Calculated properties

When Ca3Ga2O6 (space group I4/mmm) is calculated with MS-PBEl, the ΔE$_f$ is -2.39 eV/atom.

When AgCuBr$_6$ (space group No. 149) is calculated with SevenNet-l3i5 (machine-learned potential) (remark: doubtful: it relaxed to a cell whose proportions differ from the given one's by over 8%), the V/N is 26.9 A^3/atom.

When Y$_2$ZnIn (space group No. 225) (ε$_{biax}$ = +1% in the (110) plane) is calculated with r2SCAN+SOC, the density of electronic states g(E) within roughly 0.2 eV on either side of the Fermi level is 0.646 states/eV per atom, the mean carrier speed at the Fermi energy is 3.770 10⁵ m/s, the strain energy is 2.058 meV atom⁻¹ and the ⟨σ$_∥$⟩ (tension positive) is 1.326 GPa.

When 2H-Ge (uniaxial [1$\bar{1}$00] strain of -1%) is calculated with vdW-DF3-opt2, the V/N is 23.0 A^3/atom. Experiment gives unstrained Ge (Fd-3m) a volume of 22.63 Å³/atom (298 K, diffraction).

We ran PBEsol on CoSi (space group R-3m) and found that its density of electronic states g(E) within roughly 0.2 eV on either side of the Fermi level is 0.736 states/eV per atom, its mean carrier speed at the Fermi energy is 3.533 10⁵ m/s, its Drude plasma energy ħω_p averaged over directions is 5.397 eV, its ab-plane unscreened plasma frequency is 6.107 eV, its c-axis Drude plasma frequency is 3.577 eV and its (ρλ)_avg over directions is 7.673 10⁻¹⁶ Ω m².

When Zr$_2$VMn (space group No. 166) (in the unit cell of Zr$_2$VW) is calculated with r²SCAN, the magnetic moment per atom is 0.76 μB/atom.

We ran LDA on Cu$_2$ZnCl$_4$ (space group No. 111) and found that its min. optical phonon freq. at Γ (imag. as negative) is 61.91 cm⁻¹.

When LaCu4Zn2 (space group I4/mmm) is calculated with HSE12+SOC, the density of electronic states g(E) within roughly 0.2 eV on either side of the Fermi level is 0.349 states/eV per atom.

When Nb$_5$Mo$_3$ (space group No. 123) (ε$_{biax}$ = +1% in the (100) plane) is calculated with PBEsol, the density of electronic states g(E) within roughly 0.2 eV on either side of the Fermi level is 0.763 states/eV per atom, the strain energy is 4.516 meV atom⁻¹ and the ⟨σ$_∥$⟩ (tension positive) is 4.146 GPa.

When MoCoP (space group P-62m) is calculated with HSE06, the theoretical E$_g$ is 0.00 eV.

When Ga4N3As (space group Pmm2) is calculated with HSE06, the V/N is 13.7 A^3/atom.

When TiAl$_3$ (space group No. 221) (under 12 GPa pressure) is calculated with HSE06, the min. optical phonon freq. at Γ (imag. as negative) is 306.9 cm⁻¹.

When ordered Sn$_{0.5}$Si$_{0.5}$O$_2$ (space group No. 65) is calculated with PBEsol (remark: without LO-TO splitting), the highest optical phonon frequency at Γ is 826 cm⁻¹.

We ran r²SCAN on BaSrPdAl (space group R3m) and found that its phonon-induced electrical resistivity parallel to the basal plane at 300 K is 56.00 uOhm cm, its c-axis electron-phonon resistivity at 300 K is 160.6 uOhm cm, its electron-phonon coupling constant λ is 0.543 and its conduction-electron mean free path at 300 K is 3.065 nm.

When cassiterite (SnO$_2$) is calculated with r²SCAN, the isotropic shear modulus μ (Hill approximation) is 98.87 GPa, the polycrystalline Young's modulus (Hill) is 256.0 GPa, the second-order elastic constant C$_{11}$ is 256.3 GPa, the second-order elastic constant C$_{12}$ is 175.8 GPa and the second-order elastic constant C$_{13}$ is 151.2 GPa. As measured, SnO2 (P42/mnm) has a shear modulus of 101.67 GPa (rutile, 298 K, Hill average from single-crystal constants, ultrasonic pulse), a Young's modulus of 230 GPa (typical, dense ceramic), a C11 of 262 GPa (single crystal, ultrasonic pulse superposition), a C12 of 177.2 GPa (single crystal) and a C13 of 155.5 GPa (cassiterite (rutile structure), 298 K).

We ran GW (G₀W₀@r2SCAN) on ordered AlP$_{0.6}$As$_{0.4}$ (space group No. 44) (under 2 GPa pressure) and found that its theoretical E$_g$ is 2.08 eV.

When InSbTe4 (space group C2/m) is calculated with PBEsol, the density of electronic states g(E) within roughly 0.2 eV on either side of the Fermi level is 0.579 states/eV per atom, the isotropic shear modulus μ (Hill approximation) is 9.23 GPa, the polycrystalline Young's modulus (Hill) is 26.20 GPa, the Poisson's ratio (Voigt–Reuss–Hill average) is 0.419, the longitudinal sound velocity v$_l$ (polycrystalline) is 3.107 km/s and the S-wave velocity of the polycrystalline material is 1.158 km/s.

We ran SevenNet-l3i5 (machine-learned potential) on TaW$_5$ (space group No. 65) (uniaxial [001] strain of -2.4%) and found that its strain energy is 6.869 meV atom⁻¹ and its uniaxial normal stress (compression negative) is -5.609 GPa.

We ran r2SCAN+SOC on CsScCdCl$_6$ (space group No. 149) and found that its ΔE$_f$ is -2.09 eV/atom.

When NaSrGaF$_6$ (space group No. 149) is calculated with r²SCAN, the V/N is 14.5 A^3/atom.

When Mg$_2$Y$_6$Ga$_3$Si (space group No. 107) (ε$_{biax}$ = -2.4% in the (001) plane) is calculated with r²SCAN, the min. optical phonon freq. at Γ (imag. as negative) is 78.53 cm⁻¹.

We ran PBEsol on Heusler YCu$_2$In and found that its V/N is 17.5 A^3/atom. Experimentally, it has a volume of 17.98 Å³/atom (diffraction).

When Mo$_3$ZrSe$_8$ (space group No. 164) (in the unit cell of Hf$_3$ZrSe$_8$) is calculated with r2SCAN+rVV10, the density of electronic states g(E) within roughly 0.4 eV on either side of the Fermi level is 0.503 states/eV per atom, the spin polarization around the Fermi energy is 90.39 % and the max. atomic spin moment m$_s$ is 1.936 μB.

We ran PBEsol+D3(BJ) on InGa3Sb2As2 (space group R3m) and found that its density of electronic states g(E) within roughly 0.2 eV on either side of the Fermi level is 0.035 states/eV per atom.

We ran HSE06 on Zn$_2$GeO$_4$ (space group No. 55) (in the unit cell of Zn$_2$SiO$_4$) and found that its theoretical minimum direct band gap is 3.967 eV. As measured, unstrained Zn2GeO4 (R-3) has a band gap of 4.68 eV.

We ran PBEsol on PtPd2Zn (space group Pmmm) (on the lattice of PtPd2Al) and found that its density of electronic states g(E) within roughly 0.4 eV on either side of the Fermi level is 0.834 states/eV per atom.

When La$_2$CuAsS$_5$ (space group No. 46) is calculated with HISS, the theoretical E$_g$ is 2.88 eV.

We ran SevenNet-l3i5 (machine-learned potential) on TaNiCu$_4$ (space group No. 216) and found that its V/N is 12.5 A^3/atom.

When ScTi$_3$N$_4$ (space group No. 65) is calculated with r²SCAN, the V/N is 9.9 A^3/atom.

When WRuCoCu (space group Pmmm) is calculated with PET-OMat-S (machine-learned potential), the V/N is 13.0 A^3/atom.

We ran r2SCAN+SOC on NbNiPt (space group No. 15) (ε$_{biax}$ = +3% in the (001) plane) and found that its theoretical E$_g$ is 0.00 eV.

We ran rMS-RPBEl on SrZrPd$_2$ (space group No. 123) (under biaxial strain of -1.5% in the (001) plane, other dimensions fixed) (remark: doubtful) and found that its mean carrier speed at the Fermi energy is 4.245 10⁵ m/s.